| crystal | symmetry | system | functional | remark | result | measured |
|---|---|---|---|---|---|---|
| Hg$_3$I$_2$S$_2$ | I2$_1$3 | - | an optimally tuned hybrid with spin-orbit coupling | - | calculated band gap 3.04 eV | Hg3I2S2 (phase not stated): band gap = 2.25 eV |
| monoclinic arsenic(III) selenide | P2$_1$/c | - | hybrid DFT (HSE06) | - | calculated minimum direct energy gap 2.24 eV | As2Se3 (phase not stated): smallest direct gap = 2.0 eV (single crystal, 300 K, optical absorption) |
| BFe$_2$O$_4$ | Fd$\bar{3}$m | - | r2SCAN+U | - | site magnetic moment (max.) 3.77 Bohr magnetons; magnetization 1.74 T; spin polarization ratio at the Fermi energy (absolute value) 100 %; energy of the lowest non-ferromagnetic order relative to the ferromagnetic state 31 meV per magnetic atom | - |
| trisodium bismuthide (Na$_3$Bi) | Fm$\bar{3}$m | - | hybrid DFT (HSE06) | - | calculated band gap 0.20 eV | Na3Bi (6-layer polytype, P63/mmc): band gap = 0.07 eV (film, 3 layers, 4.5 K, scanning tunnelling spectroscopy) |
| manganese metagermanate (MnGeO$_3$) | C2/m | - | r2SCAN+U | - | magnetic moment per atom 0.00 μB/atom | - |
| Yb$_2$SbF$_7$ | Cmcm, No. 63 | - | DFT (PBE) | - | atomic volume 14.9 Å^3/atom | - |
| CsS$_4$Sb$_2$ | P$\bar{1}$ | - | r2SCAN+rVV10 | - | ρ 4.25 g/cc; energy relative to competing phases -13 meV atom⁻¹; cohesive energy (E$_{coh}$) 3.32 eV atom⁻¹ | - |
| tripotassium phosphide (K$_3$P) | P6$_3$/mmc | - | GW (G0W0@r2SCAN) | - | calculated band gap 1.05 eV | - |
| (C4H4N2)(C2Br4) | P21/c | - | r2SCAN+rVV10 | - | magnetic moment per atom 0.00 μB/atom | - |
| MgMn2Ge | Cmcm | - | DFT (r2SCAN) | - | site magnetic moment (max.) 3.76 Bohr magnetons; magnetization 0.00 T; spin polarization ratio at the Fermi energy (absolute value) 0.0 %; energy of the lowest non-ferromagnetic order relative to the ferromagnetic state -85 meV per magnetic atom | - |
| CsFe$_2$O$_4$ | I$\bar{4}$ | - | DFT (r2SCAN) | - | site magnetic moment (max.) 3.45 Bohr magnetons; magnetization 0.09 T; energy of the lowest non-ferromagnetic order relative to the ferromagnetic state -291 meV per magnetic atom | - |
| LaAgCdAs2 | P3m1 | - | r2SCAN+rVV10 | - | magnetic moment per atom 0.00 μB/atom | - |
| RbSc(SO4)2 | P-3 | start: r²SCAN | G0W0@r2SCAN | - | smallest direct energy gap from single-shot GW with r²SCAN orbitals and eigenvalues 8.79 eV; smallest vertical gap minus band gap by single-shot GW on r2SCAN orbitals 0.08 eV | - |
| CoPtRh2O6 | R3 | - | r2SCAN+U | - | incompressibility 228 GPa | - |
| LiMgRhSi | F$\bar{4}$3m | - | DFT (r2SCAN) | - | atomic volume 13.6 Å^3/atom | - |
| AsRb$_3$Te$_4$Tl | P3 | - | r2SCAN+rVV10 | - | ρ 4.88 g/cc; energy relative to competing phases 42 meV atom⁻¹; cohesive energy (E$_{coh}$) 2.71 eV atom⁻¹ | - |
| Mn9Be5Si13 | I4mm | double counting: fixed, kelvin: 600 | PBEsol+DMFT at 600 K with a fixed double counting, paramagnetic | - | Sommerfeld constant per formula unit calculated within DMFT 28.8 mJ/(mol K²) | - |
| CuF$_5$Rb$_3$ | I4/mcm | - | DFT (r2SCAN) | the magnetic order is undecided | magnetic moment per atom 0.11 μB/atom | - |
| As$_4$Cr$_3$Ru$_5$ | Pm | - | DFT (PBE) | - | atomic volume 14.6 Å^3/atom | - |
| Na3Ta3O6(BO3)2 | P-62m | - | DFT (r2SCAN) | - | ΔE$_f$ -2.78 eV atom⁻¹ | - |
| Ba$_5$F$_{10}$H$_2$Se$_3$ | P1 | - | hybrid DFT (HSE06) | - | calculated band gap 2.28 eV | - |
| CsCoO2 | Cmce | transition: Néel | r2SCAN+rVV10 fit to orders, mean field | - | T_N^MF (total-energy mapping) 1243 K | - |
| Na5AuAs2 | R-3m | - | r2SCAN+rVV10 | - | atomic volume 22.9 Å^3/atom | - |
| SbTeTh$_2$ | R$\bar{3}$m | - | DFT (r2SCAN) | - | ΔE$_f$ -1.14 eV atom⁻¹ | - |